Calculated properties

Within GLLB-SC, ScCu2InO4 (space group No. 12) (under uniaxial strain of +1.5% in the [001] direction) is found to have a computed band gap of 2.71 eV.
Within rev-vdW-DF2, ZrTaPtZn (space group P4mm) is found to have a computed band gap of 0.00 eV.
Within DFT-PBE, In2CO (space group P-6m2) is found to have a computed band gap of 0.00 eV.
MnPSe3 (space group No. 12) (constrained to the MnPTe3 lattice) was studied in DFT (LDA), where its computed band gap equals 0.17 eV. In experiments on unstrained MnPSe3 (R-3), the optical gap is 2.27 eV (at an unstated temperature, by optical absorption).
Within HSE06@PBE, ordered Ge0.75Si0.25O2 (space group No. 148) ((10-10) biaxial strain, ε = -1%) is found to have a computed band gap of 3.67 eV.
Within GW (G₀W₀@PBE), SnF2 (space group No. 225) (constrained to the PbF2 lattice) is found to have a computed band gap of 4.97 eV.
Zr4Cr3N7 (space group C2/m) was studied in hybrid DFT (HSE06), where its computed band gap equals 0.00 eV.
Within WC, Zr2TiGeO8 (space group No. 8) ((100) biaxial strain, ε = +3%) is found to have a computed band gap of 3.01 eV.
PtTe (space group No. 166) ((0001) biaxial strain, ε = -1%) was studied in r2SCAN+rVV10, where its computed band gap equals 0.00 eV. Experiment gives unstrained PtTe (R-3m) a band gap of 0 eV (a metal, no gap).
delafossite YCuO2 (space group No. 166) was studied in DFT-PBE, where its computed band gap equals 2.66 eV. As measured, YCuO2 (phase not stated) has an optical gap of 3.5 eV.
ordered Mg0.75Hg0.25O (space group No. 65) (-2.25% (100) biaxial strain, out-of-plane dimension fixed) was studied in HSE06@PBE, where its computed band gap equals 2.30 eV.
CsGeI2Br (space group No. 47) ((001) biaxial strain, ε = -1.6%) was studied in DFT-PBE, where its computed band gap equals 1.40 eV.
Within DFT (LDA), YGa4N5 (space group Immm) is found to have a computed band gap of 0.17 eV.
Within optB88-vdW, a 2D form of AlNbSe2Te2 is found to have a computed band gap of 0.00 eV.
Within optB88-vdW, KAlTi2O6 (space group No. 123) (constrained to the KScTi2O6 lattice) is found to have a computed band gap of 0.99 eV.
rhombohedral perovskite CsGeBr3 ((0001) biaxial strain, ε = -1%) was studied in GLLB-SC, where its computed band gap equals 2.51 eV.
Within DFT-PBEsol, BaMgTe2O7 (space group No. 40) is found to have a computed band gap of 2.07 eV.
Hf2Pd3AlCl2 (space group No. 119) was studied in PBE+D3(BJ), where its computed band gap equals 0.00 eV.
GeF2 (space group No. 62) (+3% (010) biaxial strain, out-of-plane dimension fixed) was studied in PBE0@PBE, where its computed band gap equals 5.96 eV.
ordered AlP0.5Sb0.5 (space group No. 156) was studied in DFT-PBEsol, where its computed band gap equals 0.23 eV.
ordered MoSe0.25Te1.75 (space group No. 156) was studied in DFT-PBE, where its computed band gap equals 0.48 eV.
Within DFT-PBEsol, NiW (space group No. 25) (-1.5% (001) biaxial strain, out-of-plane dimension fixed) is found to have a computed band gap of 0.00 eV.
Bi2ScAlO6 (space group No. 123) was studied in mBJ, where its computed band gap equals 1.58 eV.
ordered W0.5Mo0.5Te2 (space group No. 164) ((0001) biaxial strain, ε = -0.75%) was studied in HSE06@PBE, where its computed band gap equals 1.08 eV.